Simulation summary

Task: estimate the PBE0@PBE result for orthorhombic InAl2N3 [Cmc21] (-1% biaxial strain in the (001) plane).
Answer: calculated lowest direct band-gap energy E_dir 4.245 eV

Q: What does HSE06@PBE give for tetragonal ordered In0.5Al0.5P [P-4m2]?
A: The calculated lowest direct band-gap energy E_dir is 2.516 eV.
Measurements on In0.5Al0.5P (alloy, F-43m) find a smallest direct gap of 2.61 eV (film, 6e+17 carriers per cm³, p-type cladding layer in laser structure, photoreflectance).

Task: estimate the HSE result for Na2Al2SSe3 [P3m1].
Answer: calculated lowest direct band-gap energy E_dir 0.705 eV

Task: estimate the HSE06@PBE result for Ge2Si [P3m1].
Answer: calculated lowest direct band-gap energy E_dir 1.355 eV

Q: What does HSE06@PBE give for orthorhombic K3AuH4O4 [Imm2]?
A: The calculated lowest direct band-gap energy E_dir is 1.486 eV.

Q: What does LDA (VWN) give for hexagonal WSTe [P-6m2] (+1.2% biaxial strain in the (0001) plane) (remark: doubtful: the gap is so narrow that the bands may be crossed or inverted)?
A: The calculated lowest direct band-gap energy E_dir is 0.078 eV.

Task: estimate the DFT-LDA result for orthorhombic BaSrZr2O6 [Amm2] (+1% uniaxial strain along [001]).
Answer: calculated lowest direct band-gap energy E_dir 3.426 eV

Task: estimate the GGA-PBEsol result for SnGeO4 [P-421m].
Answer: calculated lowest direct band-gap energy E_dir 0.951 eV

Task: estimate the HSE result for cubic vacancy-ordered double perovskite rubidium hexaiodostannate (+2.4% biaxial strain in the (001) plane, other dimensions held).
Answer: calculated lowest direct band-gap energy E_dir 1.032 eV

Q: What does GGA-PBE give for trigonal ordered CdSe0.5Te0.5 [P3m1] (-1% biaxial strain in the (11-20) plane)?
A: The calculated lowest direct band-gap energy E_dir is 0.334 eV.

Q: What does HSE give for alpha-germanium monoselenide?
A: The calculated lowest direct band-gap energy E_dir is 1.434 eV.
In the lab, GeSe (Pnma) shows a smallest direct gap of 1.21 eV (orthorhombic layered, 300 K, photoreflectance).

Q: What does HSE06@PBE give for a sheet of WSSe (-2.4% biaxial strain in its plane)?
A: The calculated lowest direct band-gap energy E_dir is 2.805 eV.

Q: What does GGA-PBE give for Pb2ZrTiO6 [P4/mmm]?
A: The calculated lowest direct band-gap energy E_dir is 1.669 eV.

Q: What does HSE give for cubic cesium fluorosilicate [Fm-3m] (+2% uniaxial strain along [111])?
A: The calculated lowest direct band-gap energy E_dir is 9.378 eV.

Task: estimate the PBE0@PBE result for trigonal Cd2Ga2O5 [P-3m1] (at 4 GPa).
Answer: calculated lowest direct band-gap energy E_dir 2.880 eV

Task: estimate the GGA-PBE result for tetragonal ordered AlP0.5As0.5 [P-4m2].
Answer: calculated lowest direct band-gap energy E_dir 1.463 eV

Q: What does HSE06@PBE give for rhombohedral K4ZnBiAs [R3m] (-0.5% biaxial strain in the (10-10) plane)?
A: The calculated lowest direct band-gap energy E_dir is 1.007 eV.

Task: estimate the PBE+D3(BJ)+SOC result for tetradymite-type Sb2SeTe2.
Answer: calculated lowest direct band-gap energy E_dir 0.289 eV
When it is measured, the band gap is 0.34 eV (296 K, optical transmission).

Q: What does r2SCAN+D3(BJ) give for CsSnI2Br perovskite [P4/mmm]?
A: The calculated lowest direct band-gap energy E_dir is 0.358 eV.
As measured, CsSnI2Br (alloy, Pm-3m) has a band gap of 1.37 eV (film, optical absorption onset).

Task: estimate the HSE result for rhombohedral PbCdSeTe [R3m] (at 6 GPa).
Answer: calculated lowest direct band-gap energy E_dir 1.315 eV

Q: What does HSE06@PBE give for rhombohedral Li2SbNbO6 [R-3] (-2% uniaxial strain along [11-20])?
A: The calculated lowest direct band-gap energy E_dir is 5.243 eV.

Q: What does GGA-PBEsol give for Ca2H3PO6 [P-62m] (+1.2% uniaxial strain along [0001])?
A: The calculated lowest direct band-gap energy E_dir is 1.322 eV.

Task: estimate the PBE0@PBE result for SnGeC14 [P-4m2].
Answer: calculated lowest direct band-gap energy E_dir 3.561 eV

Task: estimate the HSEsol result for monoclinic Y2TaAsO8 [Cm].
Answer: calculated lowest direct band-gap energy E_dir 4.757 eV